DFT results

compound, space group, system, method, remark, result, observed
KAlSe2, C2, -, DSH, -, calculated Eg^dir 5.070 eV, -
Al3As2Sb, P3m1, 4 GPa, PBEsol, -, lowest zone-center optical phonon frequency (negative if imaginary) 29.69 cm⁻¹; Tr(κL)/3 at 300 K 12.45 W m-1 K-1; in-plane (⊥ c) lattice thermal conductivity at 300 K 15.42 W m-1 K-1; average lattice thermal conductivity of the isotopically pure crystal at 300 K 12.49 W m-1 K-1, -
CsZnAs, P4/nmm, -, BEEF-vdW, -, elastic stiffness constant C44 9.46 GPa; ν (Hill average) 0.205; longitudinal wave velocity of the polycrystalline aggregate 2.563 km s⁻¹; transverse elastic wave velocity in the polycrystal 1.561 km s⁻¹; Debye temperature (elastic) 163.6 K, -
ZnSnBi2, I-42d, -, r2SCAN, -, lowest zone-center optical phonon frequency (negative if imaginary) 30.54 cm⁻¹, -
Fr5CuO2Po, P4/mmm, -, r2SCAN+rVV10, -, calculated VBM–CBM gap 0.28 eV, -
Sn3Pb3Si2, P3m1, -, PBEsol, -, V/N 32.8 Å³ per atom, -
Ti2NbCo6Ga3, Immm, -, r2SCAN, -, density of states within about 0.4 eV of the Fermi energy 0.386 states/eV per atom; spin polarization P close to the Fermi level 66.55 %; max. Γ phonon freq. (computed cell) 293.5 cm⁻¹; highest spin moment of any atom 0.945 μ_B; enthalpy of mixing ΔH_mix from the Fm-3m end members TiCo2Ga and NbCo2Ga 3.793 meV atom⁻¹, -
LaCoNiP2, I-4m2, "(001) biaxial strain, ε∥ = +2%, ε⊥ = 0", PET-OMat-S (machine-learned potential), -, energy relative to the unstrained structure 10.18 meV atom⁻¹; mean in-plane stress σ∥ (positive = tensile) 4.817 GPa, -
CaY3, Pmm2, -, r2SCAN, doubtful, intrinsic resistivity at 300 K 122.7 uOhm cm, -
Sc2Pd2HgAu, Amm2, -, HSE06, -, ΔHf -0.91 eV/atom, -
ReB, Pnma, -, r2SCAN, -, V/N 10.2 Å³ per atom, -
HfCuGaAl, Pmmm, -, PET-OMAD-S (machine-learned potential), -, ΔHf -0.39 eV/atom, -
PbSi4O9, C2, -, PBEsol, -, B0 142 GPa, -
TlTaF6, R-3m, -, PBEsol, without LO-TO splitting, maximum zone-center phonon frequency (no LO-TO splitting) 678 cm⁻¹, -
K2PdPt2Te4, Fmmm, -, sX-LDA, doubtful: it includes the strain energy of another functional's geometry, enthalpy of mixing ΔH_mix from the Fmmm end members K2Pt3Te4 and K2Pd3Te4 3.272 meV atom⁻¹, -
Ag2Au2SnSb, P4mm, -, PBEsol, -, V/N 19.9 Å³ per atom, -
Al2TeSe4, I4/m, (001) plane strained biaxially by +2%, r2SCAN, -, lowest zone-center optical phonon frequency (negative if imaginary) 87.17 cm⁻¹; Tr(κL)/3 at 300 K 3.884 W m-1 K-1; in-plane (⊥ c) lattice thermal conductivity at 300 K 3.235 W m-1 K-1; κL along the c axis at 300 K 5.182 W m-1 K-1; average lattice thermal conductivity of the isotopically pure crystal at 300 K 3.957 W m-1 K-1, -
LaAu2ZnSi, I-4m2, -, PET-OMat-S (machine-learned potential), -, V/N 20.8 Å³ per atom, -
TaSiSb, P4/nmm, -, r2SCAN+SOC, -, calculated VBM–CBM gap 0.00 eV, -
Ge3Si2C, P3m1, -, HSE06, -, elastic stiffness constant C33 239.6 GPa; elastic stiffness constant C44 63.42 GPa; ν (Hill average) 0.223; empirically predicted hardness HV 10.07 GPa; longitudinal wave velocity of the polycrystalline aggregate 6.543 km s⁻¹; transverse elastic wave velocity in the polycrystal 3.908 km s⁻¹, -
TiNbGe, P-62m, -, PBEsol, -, lowest zone-center optical phonon frequency (negative if imaginary) 122.2 cm⁻¹, -
CsK2OI, P4/mmm, -, HSE06, -, density ρ 3.437 g cm⁻³; average nearest-neighbour interatomic distance 2.973 Å; a-axis lattice constant 5.413 Å; lattice constant c 5.837 Å; avg. distance from K to its 2 NNs 2.707 Å; avg. distance from Cs to its 2 NNs 2.918 Å, -
LiTiRhPb, F-43m, 10 GPa, r2SCAN, -, lowest zone-center optical phonon frequency (negative if imaginary) 183.8 cm⁻¹; average electronic part of the relative permittivity 20.05; long-wavelength refractive index n∞ averaged over polarisation directions 4.477; signed birefringence (nε − nω) 0.000, -
Ga3In2P4Sb, Cm, on the lattice of Ga3In2As4Sb, r2SCAN, -, lowest zone-center optical phonon frequency (negative if imaginary) 60.11 cm⁻¹, -
Ru2AuGa4, I4/mmm, -, PBEsol, without LO-TO splitting, maximum zone-center phonon frequency (no LO-TO splitting) 250 cm⁻¹, -
CaY2Ru, P4/mmm, -, optB88-vdW, -, ΔHf -0.24 eV/atom, -
Au3In, Pmm2, -, LDA, doubtful: it includes the strain energy of another functional's geometry, ΔHf -0.09 eV/atom, -
BaSrCa2Li, P4/mmm, -, PET-OMat-S (machine-learned potential), -, B0 13 GPa, -
SiGe, P-6m2, (0001) plane strained biaxially by +1%, GFN1-xTB (tight binding), -, V/N 23.5 Å³ per atom, -
GaAlO3, Cm, -, ωB97X, -, calculated VBM–CBM gap 9.76 eV, "GaAlO3 (alloy, R-3c): band gap 6.45 eV (film, XPS energy-loss onset)"
PbZnS2, Pmn21, 1 GPa, HSE06, -, calculated Eg^dir 1.779 eV, -
orthorhombic Sb2Se3, Pnma, -2% axial strain in the [001] direction, r2SCAN+D3(BJ), -, lowest zone-center optical phonon frequency (negative if imaginary) 16.50 cm⁻¹, -